## orthorhombic Cu2Ni2Mo3O12 (#62)
r2SCAN+U results
modulus of rigidity: 24 GPa
Young's modulus: 65 GPa

## orthorhombic Ca2YNiGa3 (#44)
PBEsol results
modulus of rigidity: 27 GPa
Young's modulus: 68 GPa

## monoclinic CaTaSiO4N (#15)
r2SCAN results
modulus of rigidity: 66 GPa
Young's modulus: 170 GPa

## tetragonal ordered LiBeSb0.75As0.25 (#121)
r2SCAN results
modulus of rigidity: 55 GPa
Young's modulus: 127 GPa

## monoclinic ordered Na0.5Li0.5ScHf2S6 (#12)
r2SCAN results
modulus of rigidity: 23 GPa
Young's modulus: 56 GPa

## tetragonal FeMo2O4 (#141)
r2SCAN+U results
modulus of rigidity: 41 GPa
Young's modulus: 113 GPa

## orthorhombic Ru2TaWO8 (#44)
r2SCAN results
modulus of rigidity: 97 GPa
Young's modulus: 259 GPa

## tetragonal ordered Sr0.5Ca0.5SnSeS (#139)
r2SCAN results
modulus of rigidity: 27 GPa
Young's modulus: 69 GPa

## α-yttrium pyrosilicate (#2)
PBEsol results
modulus of rigidity: 52 GPa
Young's modulus: 135 GPa
observed: Y2Si2O7 (C2/m): shear modulus = 65 GPa; Y2Si2O7 (beta (type C), C2/m): Young's modulus = 188 GPa (ceramic, 300 K, nanoindentation)

## delafossite CuRhO2
r2SCAN results
modulus of rigidity: 49 GPa
Young's modulus: 134 GPa

## CsGa3Zr3Te3 (Immm)
r2SCAN+rVV10 results
modulus of rigidity: 26 GPa
Young's modulus: 65 GPa

## Sc2Te3 (P2/m)
r2SCAN+rVV10 results
modulus of rigidity: 24 GPa
Young's modulus: 59 GPa

## orthorhombic In6Al6SbAs11 (#17)
r2SCAN+rVV10 results
modulus of rigidity: 34 GPa
Young's modulus: 88 GPa

## cubic ScZr3N4 (#221)
r2SCAN results
modulus of rigidity: 172 GPa
Young's modulus: 420 GPa

## MgZrSb (P4/nmm)
r2SCAN+rVV10 results
modulus of rigidity: 44 GPa
Young's modulus: 110 GPa

## Ni8Zn3Ga3Sn10 (P2)
r2SCAN results
modulus of rigidity: 46 GPa
Young's modulus: 120 GPa

## orthorhombic LaAsS (#62)
r2SCAN results
modulus of rigidity: 48 GPa
Young's modulus: 119 GPa

## triclinic Na2MoO4 (sodium molybdate) (#2)
r2SCAN results
modulus of rigidity: 10 GPa
Young's modulus: 26 GPa

## trigonal CuMo3Te6 (#156)
r2SCAN+rVV10 results
modulus of rigidity: 24 GPa
Young's modulus: 59 GPa

## tetragonal Nb6O (#136)
r2SCAN results
modulus of rigidity: 59 GPa
Young's modulus: 162 GPa

## trigonal Rh3Pt3Sn2Bi4 (#164)
r2SCAN+rVV10 results
modulus of rigidity: 45 GPa
Young's modulus: 121 GPa

## RbSc3Ti2N6 (P-3m1)
r2SCAN results
modulus of rigidity: 108 GPa
Young's modulus: 270 GPa

## tetragonal LaNiGe3 (#107)
r2SCAN results
modulus of rigidity: 51 GPa
Young's modulus: 132 GPa

## orthorhombic Ca7Cu8NiO16 (#42)
r2SCAN+U results
modulus of rigidity: 46 GPa
Young's modulus: 122 GPa

## tetragonal Co2HgAs2 (#139)
r2SCAN results
modulus of rigidity: 13 GPa
Young's modulus: 32 GPa

## trigonal Ca2MnZr3O9 (#147)
r2SCAN results
modulus of rigidity: 55 GPa
Young's modulus: 147 GPa

## ScInS2 (P63/mmc)
r2SCAN results
modulus of rigidity: 30 GPa
Young's modulus: 77 GPa

## tetragonal Mg13Ni4VO18 (#129)
r2SCAN+U results
modulus of rigidity: 127 GPa
Young's modulus: 307 GPa

## monoclinic Ta3W5Mo4 (#12)
r2SCAN results
modulus of rigidity: 129 GPa
Young's modulus: 334 GPa

## cubic Y3Al3Mo2O12 (#230)
r2SCAN+U results
modulus of rigidity: 78 GPa
Young's modulus: 203 GPa

## tetragonal TiAl2Si (#119)
r2SCAN results
modulus of rigidity: 103 GPa
Young's modulus: 244 GPa

## orthorhombic Li2C2 (lithium carbide) (#64)
r2SCAN results
modulus of rigidity: 29 GPa
Young's modulus: 71 GPa